HgSO4 in Pmn21
functional: DFT (r2SCAN)
remark: without LO-TO splitting
highest zone-center phonon: 1098 cm-1

ordered Cd₀.₅Hg₀.₅S₀.₅Te₀.₅ in No. 160, -3.6% biaxial strain in the (10-10) plane
functional: MACE-MPA-0 (machine-learned potential)
remark: without LO-TO splitting
highest zone-center phonon: 267 cm-1

CdWN2 in P63mc, on the lattice of ZnWN2
functional: DFT (r2SCAN)
remark: without LO-TO splitting
highest zone-center phonon: 1003 cm-1

ordered Mg₀.₂₅Cd₀.₇₅O in No. 215, +1.5% uniaxial strain along [110], other dimensions held
functional: MACE-MPA-0+D3(BJ) (machine-learned potential)
remark: without LO-TO splitting
highest zone-center phonon: 485 cm-1

La₂Co₃Ge in No. 166
functional: DFT-PBEsol
remark: without LO-TO splitting
highest zone-center phonon: 262 cm-1

NiCu2Al in I4/mmm
functional: MACE-MPA-0 (machine-learned potential)
remark: without LO-TO splitting
highest zone-center phonon: 283 cm-1

YScGe₂O₇ in No. 5
functional: DFT-PBEsol
remark: without LO-TO splitting
highest zone-center phonon: 879 cm-1

VPd in No. 123
functional: DFT-PBEsol
remark: without LO-TO splitting
highest zone-center phonon: 239 cm-1

Mg₂SiSe₄ in No. 227, at 1.5 GPa
functional: PBEsol+U
remark: without LO-TO splitting
highest zone-center phonon: 399 cm-1

ordered In₀.₂₅Ga₀.₇₅As in No. 25, +1% biaxial strain in the (010) plane
functional: DFT-PBEsol
remark: without LO-TO splitting
highest zone-center phonon: 256 cm-1

PdGa₂ in No. 140
functional: PET-MAD-S 1.6 (machine-learned potential)
remark: without LO-TO splitting
highest zone-center phonon: 254 cm-1

AgAu₅Cd₂ in No. 139
functional: PET-MAD-S 1.6 (machine-learned potential)
remark: without LO-TO splitting
highest zone-center phonon: 148 cm-1

BaSrCu₃O₅ in No. 38
functional: SevenNet-0 (machine-learned potential)
remark: without LO-TO splitting
highest zone-center phonon: 543 cm-1

Al₅N₂P₃ in No. 160, -1.6% uniaxial strain along [11-20]
functional: PET-OMAD-S (machine-learned potential)
remark: without LO-TO splitting
highest zone-center phonon: 677 cm-1

ordered In₀.₅Al₀.₅N in No. 166, +1.2% biaxial strain in the (0001) plane
functional: DFT-PBEsol
remark: without LO-TO splitting
highest zone-center phonon: 592 cm-1

rhombohedral bismuth ferrite, -1% biaxial strain in the (0001) plane
functional: MACE-MPA-0 (machine-learned potential)
remark: without LO-TO splitting
highest zone-center phonon: 540 cm-1
experiment: unstrained BiFeO3 (R3c): highest zone-centre phonon = 598.84 cm⁻¹ (E mode, highest Raman-active mode)

Y₃CuNi₂ in No. 123
functional: MACE-MPA-0 (machine-learned potential)
remark: without LO-TO splitting
highest zone-center phonon: 148 cm-1

Heusler ScCo₂Sn, at 5 GPa
functional: DFT (r2SCAN)
remark: without LO-TO splitting
highest zone-center phonon: 279 cm-1

MoRhCu4 in F-43m
functional: PET-OMAD-S (machine-learned potential)
remark: without LO-TO splitting
highest zone-center phonon: 416 cm-1

Ca4N2BrI in R-3m
functional: DFT-PBEsol
remark: without LO-TO splitting
highest zone-center phonon: 476 cm-1

FeNiP in No. 189, +5.4% shear strain between [11-20] and [0001]
functional: DFT-PBEsol
remark: without LO-TO splitting
highest zone-center phonon: 460 cm-1

AgPbSeF in No. 129, -0.5% biaxial strain in the (001) plane
functional: DFT (r2SCAN)
remark: without LO-TO splitting
highest zone-center phonon: 256 cm-1

w-boron arsenide
functional: DFT (r2SCAN)
remark: without LO-TO splitting
highest zone-center phonon: 710 cm-1
experiment: BAs (zinc blende, F-43m): highest zone-centre phonon = 698 cm⁻¹ (single crystal, 294 K, Raman spectroscopy)

gallium(III) telluride in No. 109, -1.5% biaxial strain in the (001) plane
functional: DFT-PBEsol
remark: without LO-TO splitting
highest zone-center phonon: 256 cm-1

ScAg₃As₂O₈ in No. 12, +2% uniaxial strain along [010]
functional: DFT-PBEsol
remark: without LO-TO splitting
highest zone-center phonon: 814 cm-1

Sc₂S in No. 164, +1.2% uniaxial strain along [1-100]
functional: DFT (r2SCAN)
remark: without LO-TO splitting
highest zone-center phonon: 333 cm-1

AcBr2I in Cmcm
functional: DFT-PBEsol
remark: without LO-TO splitting
highest zone-center phonon: 145 cm-1

B20 CoSi in P213, -2.4% uniaxial strain along [110]
functional: DFT (r2SCAN)
remark: without LO-TO splitting
highest zone-center phonon: 458 cm-1
experiment: unstrained CoSi (P213): highest zone-centre phonon = 420 cm⁻¹ (single crystal, infrared reflectivity)

Pt5SnP in P4/mmm
functional: HSEsol
remark: without LO-TO splitting
highest zone-center phonon: 368 cm-1

SnTe in R-3m, -0.75% biaxial strain in the (0001) plane
functional: optB88-vdW
remark: without LO-TO splitting
highest zone-center phonon: 161 cm-1

HfNb₃O₆ in No. 148
functional: MACE-MPA-0 (machine-learned potential)
remark: without LO-TO splitting
highest zone-center phonon: 661 cm-1

CaNi in P63/mmc
functional: DFT-PBEsol
remark: without LO-TO splitting
highest zone-center phonon: 308 cm-1